DFT results

Task: estimate the DFT-r2SCAN result for ZrV2C2 in R-3m.
Answer: density 6.104 g/cm3, average nearest-neighbor distance 2.089 angstrom, a-axis lattice constant 3.063 angstrom, c lattice constant 21.80 angstrom and Zr-site bond length averaged over the 6 nearest neighbours 2.327 angstrom

Task: estimate the DFT-r2SCAN result for BaRaCaTeO₆ in F-43m, cubic.
Answer: lowest zone-center optical phonon frequency (negative if imaginary) 85.48 cm-1, mean high-frequency relative permittivity 3.708, mean long-wavelength refractive index 1.926 and optical birefringence (extraordinary minus ordinary) 0.000

Task: estimate the DFT-HSE06 result for RbLaTl2I6 in R3.
Answer: E_f -1.4 eV/atom

Q: What does DFT-r2SCAN give for Ca₆ZrSe₈ in Fm-3m, cubic (pressurized to 4 GPa)?
A: The static k value is 11.

Measurements on Gd2O3 (Ia-3) find a formation enthalpy of -1819.6 kJ/mol (298.15 K).
Task: estimate the MACE-MPA-0 (machine-learned potential) result for Gd2O3 in R-3c.
Answer: E_f -3.6 eV/atom

Q: What does DFT-r2SCAN give for Ti₅Te in C2/m, monoclinic (using the Zr₅Te cell parameters) (remark: without LO-TO splitting)?
A: The highest optical phonon frequency at Γ is 216 cm-1.

Task: estimate the DFT-PBEsol result for RuAg₄ in R-3m, rhombohedral (using the RuPt₄ cell parameters).
Answer: lowest zone-center optical phonon frequency (negative if imaginary) 59.54 cm-1

Q: What does PBE0 give for BeCdSe₂ in Cm, monoclinic ((010)-plane biaxial strain: -2.25%)?
A: The calculated Eg^dir is 3.401 eV.

Task: estimate the BLYP+SOC result for ScHfIrCu in F-43m, cubic.
Answer: V/N 18 Å^3/atom

Q: What does DFT (LDA) give for SnCd2Zn2Te5 in R3m?
A: The electron effective mass m* is 0.65 m_e.

Task: estimate the MACE-MPA-0 (machine-learned potential) result for Tl4IrO4 in C2/m (remark: doubtful: it relaxed to a cell whose proportions differ from the given one's by over 8%).
Answer: E_f -0.7 eV/atom

Q: What does evGW0@r2SCAN give for Y₂Se₃ (yttrium(III) selenide) in C2/c, monoclinic?
A: The calculated Eg^dir is 2.549 eV.

Q: What does DFT-r2SCAN give for ZnCdGe₂As₄ in I-4, tetragonal (remark: without LO-TO splitting)?
A: The highest optical phonon frequency at Γ is 267 cm-1.

Task: estimate the rVV10 result for 2H-tungsten ditelluride in P6₃/mmc, hexagonal (ε_biax = +2.4% in the (0001) plane, all other strains zero) (remark: without LO-TO splitting).
Answer: highest optical phonon frequency at Γ 225 cm-1

Q: What does MACE-MPA-0 (machine-learned potential) give for Ru₃Ni₂Al₅ in P2/m, monoclinic?
A: The compression modulus is 184 GPa.

Q: What does WC give for Mg₃CdO₄ in Cmmm, orthorhombic (remark: doubtful)?
A: The hole effective mass mh* harmonically averaged over directions is 1.358 m_e.

Q: What does RS-DDH+SOC give for InGaTe₂ in R3m, rhombohedral?
A: The calculated E_gap is 0.9 eV.

Q: What does DFT-r2SCAN give for InAl₃N₃P in P3m1, trigonal?
A: The a-axis lattice constant is 3.380 angstrom, the c lattice constant is 11.24 angstrom, the density is 4.015 g/cm3 and the average nearest-neighbor distance is 1.985 angstrom.

Task: estimate the DFT-PBEsol result for Mn5Al2 in R-3m (remark: doubtful).
Answer: compression modulus 197 GPa

Q: What does r2SCAN+rVV10 give for Cd₄MgSe₂Te₃ in Imm2, orthorhombic?
A: The hole effective mass mh* harmonically averaged over directions is 0.308 m_e.

Task: estimate the vdW-DF2 result for LiAlS₂ (lithium aluminum disulfide) in R-3m, rhombohedral.
Answer: hole effective mass mh* harmonically averaged over directions 0.822 m_e

Task: estimate the B1WC result for MgBe₂As₂ in P-3m1, trigonal.
Answer: V/N 16 Å^3/atom

Q: What does PET-OMAD-S (machine-learned potential) give for AuPO4 in C2/c (remark: doubtful: it relaxed to a cell whose proportions differ from the given one's by over 8%)?
A: The directionally averaged lattice thermal conductivity κL at 300 K is 10.43 W/(m·K) and the average lattice thermal conductivity of the isotopically pure crystal at 300 K is 10.44 W/(m·K).

Q: What does SevenNet-0+D3(BJ) (machine-learned potential) give for NaAuF₆ in R-3, rhombohedral?
A: The V/N is 14 Å^3/atom.

In experiments on unstrained Ba2V3O9 (P21), the volume is 14.70 Å³/atom (diffraction).
Task: estimate the HSEsol result for Ba₂V₃O₉ in P2₁, monoclinic (+0.75% uniaxial deformation along [001]).
Answer: V/N 15 Å^3/atom

Q: What does DFT-PBEsol give for PTeS in C2/m (remark: doubtful: the cell is unstable against strain in DFT)?
A: The Hill-averaged shear modulus GH is 13.47 GPa, the Young's modulus (Voigt–Reuss–Hill average) is 34.93 GPa, the Poisson's ratio νH in the Hill approximation is 0.296, the polycrystalline P-wave velocity is 3.262 km/s, the aggregate shear-wave velocity VS is 1.754 km/s and the Debye temperature from elastic constants is 201.8 K.

Task: estimate the DFT-HSE06 result for Sc₂TiGaO in P4/mmm, tetragonal.
Answer: aggregate shear-wave velocity VS 3.721 km/s and Debye temperature from elastic constants 491.8 K

Task: estimate the PET-OMat-S (machine-learned potential) result for InAlNSb in P3m1, trigonal.
Answer: Hill-averaged shear modulus GH 18.79 GPa, Young's modulus (Voigt–Reuss–Hill average) 51.40 GPa, elastic stiffness constant C11 86.69 GPa, elastic stiffness constant C12 58.67 GPa, elastic stiffness constant C13 40.69 GPa and elastic stiffness constant C33 130.6 GPa

Measurements on ZnO (P63mc) find a band gap of 3.2 eV (bulk).
Task: estimate the DFT-HSE06 result for ZnO (zinc oxide) in R3m, rhombohedral.
Answer: calculated Eg^dir 2.440 eV

Task: estimate the DFT-HSE06 result for In₄NAs₂Bi in I-4, tetragonal.
Answer: lowest zone-center optical phonon frequency (negative if imaginary) 46.00 cm-1

Experimentally, unstrained AlSb (F-43m) has a volume of 28.86 Å³/atom (diffraction).
Task: estimate the DFT-PBEsol result for AlSb in F-43m (+0.8% biaxial strain in the (110) plane).
Answer: V/N 30 Å^3/atom

Task: estimate the PBEsol+D3(BJ) result for CaAu₂GeS₄ in I222, orthorhombic.
Answer: calculated E_gap 1.1 eV